[DFT (r2SCAN)] Fr5CuO2Po (P4/mmm, No. 123), +1% uniaxial deformation along [110]: computed min. direct gap = 0.397 eV
[DSH] LuFCl2 (C2/c, No. 15): computed min. direct gap = 8.030 eV
[hybrid DFT (HSE06)] LiClF2 (P63/mmc, No. 194): computed min. direct gap = 3.645 eV
[GW (G0W0 from r2SCAN)] Sr2CdH6 (Fm-3m): computed min. direct gap = 2.713 eV
[hybrid DFT (HSE06)] rhombohedral Ba2BiTaO6, at 20 GPa: computed min. direct gap = 3.181 eV [lab value: Ba2BiTaO6 (R-3): band gap = 3.2 eV (film, 40 nm, optical absorption)]
[Hartree-Fock] Cu2InBSe4 (I-4): computed min. direct gap = 8.243 eV
[TASK] ordered Mg0.5Zn0.5S (I-42d, No. 122), at 4 GPa: computed min. direct gap = 4.886 eV
[DD-RSH-CAM] InScN2 (I-42d), on the lattice of InGaN2: computed min. direct gap = 4.177 eV
[hybrid DFT (HSE06)] ordered Cs0.5Li0.5I (P4/nmm, No. 129), -3% uniaxial deformation along [001]: computed min. direct gap = 5.174 eV
[HSE06+D3(BJ)] SbS2 (C2/m, No. 12), (001) plane strained biaxially by +1%: computed min. direct gap = 1.158 eV, energy difference ΔE with respect to the unstrained lattice = 1.406 meV atom⁻¹, average in-plane normal stress (+ tensile, − compressive) = 1.018 GPa
[hybrid DFT (HSE06)] Pb2Sn2SeSTe2 (Pm): computed min. direct gap = 0.581 eV
[DFT (r2SCAN)] Al6P3As2Sb (Pmm2, No. 25): computed min. direct gap = 1.308 eV